First-principles data

When ThHf6ZrO16 [P-42m] is calculated with r²SCAN, the volume is 14.7 Å³/atom.
When NiAs-type MgS is calculated with r²SCAN, the volume is 17.7 Å³/atom. When MgS (Fm-3m) is measured, the volume is 17.61 Å³/atom (diffraction).